First-principles data

At the PET-OMAD-S (machine-learned potential) level, Mo₂Si₅C₇ (R3m, #160) shows a single-crystal elastic constant C44 of 66.88 GPa, a ν (Hill average) of 0.296, a polycrystalline P-wave velocity of 8.857 km s⁻¹, an aggregate shear-wave velocity V_S of 4.768 km s⁻¹ and a θ_D from elastic constants of 713.5 K. At the CHGNet 0.3.0 (machine-learned potential) level, Ba2NiCrO6 (P4/mmm) (remark: doubtful: it relaxed to a cell whose proportions differ from the given one's by over 8%) shows a single-crystal elastic constant C44 of 50.59 GPa, a ν (Hill average) of 0.307, a polycrystalline P-wave velocity of 5.113 km s⁻¹, an aggregate shear-wave velocity V_S of 2.698 km s⁻¹ and a θ_D from elastic constants of 380.7 K. At the PET-OMat-S (machine-learned potential) level, Ni₆MoSi₆ (P6/mmm, #191) shows a single-crystal elastic constant C44 of 108.8 GPa. At the PET-OMat-S (machine-learned potential) level, HgMg₅Se₂Te₄ (P3m1, #156) shows a single-crystal elastic constant C44 of 10.62 GPa, a ν (Hill average) of 0.349, a polycrystalline P-wave velocity of 3.552 km s⁻¹, an aggregate shear-wave velocity V_S of 1.712 km s⁻¹ and a θ_D from elastic constants of 179.6 K. According to PBE, ScGaN₂ (P4/mmm, #123) has a single-crystal elastic constant C44 of 152.6 GPa. According to PET-MAD-S 1.6 (machine-learned potential), In4NPAs2 (R3m) has a single-crystal elastic constant C44 of 25.37 GPa, a ν (Hill average) of 0.319, a Vickers hardness (empirical model) of 4.296 GPa, a polycrystalline P-wave velocity of 4.373 km s⁻¹, an aggregate shear-wave velocity V_S of 2.253 km s⁻¹ and a θ_D from elastic constants of 259.6 K. According to PBEsol, wurtzite GaSb has a single-crystal elastic constant C44 of 24.24 GPa, a ν (Hill average) of 0.253, a Vickers hardness (empirical model) of 4.542 GPa, a polycrystalline P-wave velocity of 4.042 km s⁻¹, an aggregate shear-wave velocity V_S of 2.323 km s⁻¹ and a θ_D from elastic constants of 251.4 K. When GaSb (F-43m) is measured, the Knoop hardness is 450 kgf/mm² (300 K), the longitudinal speed of sound is 4.26 km/s (298 K), the transverse speed of sound is 2.52 km/s and the Debye temperature is 266 K (referred to 0 K). When GaSb (zincblende, F-43m) is measured, the Poisson's ratio is 0.31. According to PBEsol, Ga₅AlN₄As₂ (P3m1, #156) has a single-crystal elastic constant C44 of 43.80 GPa, a ν (Hill average) of 0.292, a Vickers hardness (empirical model) of 8.386 GPa, a polycrystalline P-wave velocity of 5.853 km s⁻¹, an aggregate shear-wave velocity V_S of 3.170 km s⁻¹ and a θ_D from elastic constants of 431.3 K. According to rigid-ion Morse (force field), Ba2SnO4 (I4/mmm) has a single-crystal elastic constant C44 of 30.43 GPa, a ν (Hill average) of 0.292, a polycrystalline P-wave velocity of 4.998 km s⁻¹, an aggregate shear-wave velocity V_S of 2.710 km s⁻¹ and a θ_D from elastic constants of 354.6 K. According to PET-OMat-S (machine-learned potential), YSc₃GaN₅ (R3m, #160) has a single-crystal elastic constant C44 of 77.22 GPa, a ν (Hill average) of 0.290, a polycrystalline P-wave velocity of 7.687 km s⁻¹, an aggregate shear-wave velocity V_S of 4.182 km s⁻¹ and a θ_D from elastic constants of 610.0 K. According to PET-OMat-S (machine-learned potential), Al₄HfZrC₅ (R3m, #160) has a single-crystal elastic constant C44 of 128.4 GPa, a ν (Hill average) of 0.215, a polycrystalline P-wave velocity of 8.055 km s⁻¹, an aggregate shear-wave velocity V_S of 4.855 km s⁻¹ and a θ_D from elastic constants of 697.7 K. At the MACE-MPA-0 (machine-learned potential) level, HfNbN2 (P3m1) (remark: doubtful: it relaxed to a cell whose proportions differ from the given one's by over 8%) shows a single-crystal elastic constant C44 of 42.85 GPa, a ν (Hill average) of 0.411, a polycrystalline P-wave velocity of 5.301 km s⁻¹, an aggregate shear-wave velocity V_S of 2.064 km s⁻¹ and a θ_D from elastic constants of 291.0 K. According to SevenNet-0 (machine-learned potential), CuZnO₂ (P3m1, #156) has a single-crystal elastic constant C44 of 21.27 GPa, a ν (Hill average) of 0.409, a polycrystalline P-wave velocity of 5.325 km s⁻¹, an aggregate shear-wave velocity V_S of 2.086 km s⁻¹ and a θ_D from elastic constants of 307.1 K. According to Stillinger-Weber (force field), Hg₅SeTe₄ (R3m, #160) has a single-crystal elastic constant C44 of 13.57 GPa. According to MACE-MPA-0 (machine-learned potential), Co₂PtCu₄ (R3m, #160) has a single-crystal elastic constant C44 of 50.49 GPa. At the MACE-MPA-0+D3(BJ) (machine-learned potential) level, GaAlP2 (P-4m2) shows a single-crystal elastic constant C44 of 57.46 GPa. According to PET-MAD-S 1.6 (machine-learned potential), Ca₄SnBi (P4mm, #99) has a single-crystal elastic constant C44 of 19.91 GPa, a ν (Hill average) of 0.215, a polycrystalline P-wave velocity of 3.764 km s⁻¹, an aggregate shear-wave velocity V_S of 2.267 km s⁻¹ and a θ_D from elastic constants of 232.2 K. At the PBE level, MgAg₂Al (Fm3̄m, #225) shows a single-crystal elastic constant C44 of 55.38 GPa and a ν (Hill average) of 0.335. At the PBE level, B2 YZn (Pm-3m) shows a single-crystal elastic constant C44 of 41.85 GPa, a ν (Hill average) of 0.270, a polycrystalline P-wave velocity of 4.298 km s⁻¹, an aggregate shear-wave velocity V_S of 2.412 km s⁻¹ and a θ_D from elastic constants of 280.7 K. Measurements on it find a C44 of 47.3 GPa (single crystal, single-crystal measurement) and a Debye temperature of 306.8 K (single crystal, from elastic constants, single-crystal elastic constants). According to MACE-MPA-0 (machine-learned potential), AgCuAl₂ (P3m1, #156) has a single-crystal elastic constant C44 of 27.52 GPa, a ν (Hill average) of 0.360, a polycrystalline P-wave velocity of 4.597 km s⁻¹, an aggregate shear-wave velocity V_S of 2.150 km s⁻¹ and a θ_D from elastic constants of 289.1 K. At the PET-OMat-S (machine-learned potential) level, In2AsSb (P3m1) (on the lattice of In2PSb) shows a single-crystal elastic constant C44 of 14.48 GPa. At the WC level, ZrCoP (F4̄3m, #216) shows a single-crystal elastic constant C44 of 82.61 GPa, a ν (Hill average) of 0.289, a polycrystalline P-wave velocity of 6.721 km s⁻¹, an aggregate shear-wave velocity V_S of 3.661 km s⁻¹ and a θ_D from elastic constants of 492.9 K. At the MACE-MPA-0 (machine-learned potential) level, Sr₃CuFe₂O₆ (P4/mmm, #123) shows a single-crystal elastic constant C44 of 33.65 GPa. According to SevenNet-l3i5 (machine-learned potential), ScGa₂AlO₆ (R3, #146) has a single-crystal elastic constant C44 of 75.46 GPa, a ν (Hill average) of 0.307, a polycrystalline P-wave velocity of 7.774 km s⁻¹, an aggregate shear-wave velocity V_S of 4.103 km s⁻¹ and a θ_D from elastic constants of 631.0 K. At the PBE level, Cu (Fm-3m) shows a single-crystal elastic constant C44 of 78.29 GPa, a ν (Hill average) of 0.340, a polycrystalline P-wave velocity of 4.867 km s⁻¹, an aggregate shear-wave velocity V_S of 2.395 km s⁻¹ and a θ_D from elastic constants of 349.5 K. Experiment gives Cu (Fm-3m) a C44 of 75 GPa (cubic, single crystal, 298 K), a Poisson's ratio of 0.35 (fcc), a longitudinal speed of sound of 4759 m/s, or 4.759 km/s (293 K), a transverse speed of sound of 2.27 km/s (298 K) and a Debye temperature of 343 K (compiled low-temperature limit). According to PET-OMat-S (machine-learned potential), HfZrZn₆ (I4mm, #107) has a single-crystal elastic constant C44 of 62.42 GPa. According to PBEsol, Heusler LiAg2Sn (Fm-3m) has a single-crystal elastic constant C44 of 47.28 GPa and a ν (Hill average) of 0.371. According to PET-OMAD-S (machine-learned potential), Cs₂AuInI₆ (P4/mmm, #123) has a single-crystal elastic constant C44 of 8.96 GPa. At the SevenNet-l3i5 (machine-learned potential) level, Sc₂InGaO₆ (P6̄m2, #187) shows a single-crystal elastic constant C44 of 75.18 GPa, a ν (Hill average) of 0.336, a polycrystalline P-wave velocity of 7.029 km s⁻¹, an aggregate shear-wave velocity V_S of 3.494 km s⁻¹ and a θ_D from elastic constants of 504.6 K. According to MACE-MPA-0 (machine-learned potential), CdSiCTe (P3m1, #156) has a single-crystal elastic constant C44 of 11.10 GPa, a ν (Hill average) of 0.387, a polycrystalline P-wave velocity of 3.596 km s⁻¹, an aggregate shear-wave velocity V_S of 1.544 km s⁻¹ and a θ_D from elastic constants of 184.5 K. At the MACE-MPA-0 (machine-learned potential) level, Sr₂NbSnO₆ (P4/mmm, #123) shows a single-crystal elastic constant C44 of 59.08 GPa. At the PBEsol level, NbN (Fm-3m) shows a single-crystal elastic constant C44 of 78.91 GPa, a ν (Hill average) of 0.322, a polycrystalline P-wave velocity of 7.817 km s⁻¹, an aggregate shear-wave velocity V_S of 4.009 km s⁻¹ and a θ_D from elastic constants of 610.5 K. When it is measured, the C44 is 117 GPa (295 K, neutron scattering), the Poisson's ratio is 0.26 (sound velocity) and the Debye temperature is 363 K (calorimetric, heat capacity). When NbN (hexagonal epsilon-NbN, P63/mmc) is measured, the longitudinal speed of sound is 8.77 km/s (ceramic, 300 K, ultrasonic interferometry) and the transverse speed of sound is 4.91 km/s (ceramic, 300 K, ultrasonic interferometry).